DFT results

orthorhombic ordered SnTe₀.₅S₀.₅ (Pmn2₁), temperature: 900, bands: hse06, carriers: holes, doping: 19 | r²SCAN's bands fitted to HSE06's (with spin-orbit coupling) | E_CBM − E_VBM of the bands used (HSE06+SOC) 0.81 eV
BaIr2P2 (I4/mmm) | r2SCAN | cell volume per atom 20.0 Å³ per atom; vs measured: volume = 19.58 Å³/atom (diffraction)